Calculated properties

We ran r2SCAN meta-GGA on ZnPd6Sc5 [No. 71] and found that its volume is 17 Å³/atom.
When CuAu2GeSe4 [I-4] is calculated with r2SCAN meta-GGA, the volume is 24 Å³/atom.
When RbRe3Br10 [C2/m] is calculated with r2SCAN+rVV10, the volume is 29 Å³/atom.
When BiCaNa [No. 189] is calculated with r2SCAN+rVV10, the volume is 30 Å³/atom.
We ran r2SCAN+rVV10 on Rh2ZnTe4 [No. 227] and found that its volume is 25 Å³/atom.
When Rh3Se4 [No. 2] is calculated with r2SCAN meta-GGA, the volume is 19 Å³/atom.
When PbYbLi [No. 187] is calculated with r2SCAN meta-GGA, the volume is 25 Å³/atom. When PbYbLi (P-6m2) is measured, the volume is 25.42 Å³/atom (293 K, diffraction).
When Pt3U [No. 194] is calculated with r2SCAN meta-GGA, the volume is 18 Å³/atom. In the lab, it shows a volume of 17.62 Å³/atom (diffraction).
We ran r2SCAN meta-GGA on ZnSr5Ba2 [No. 55] and found that its volume is 52 Å³/atom.
When ThAuNaTe3 [No. 63] is calculated with r2SCAN+rVV10, the volume is 31 Å³/atom.
When Mn3Sb2 [No. 166] is calculated with r2SCAN meta-GGA, the volume is 20 Å³/atom.
When Ga2La3Ge4 [No. 12] is calculated with r2SCAN meta-GGA, the volume is 24 Å³/atom.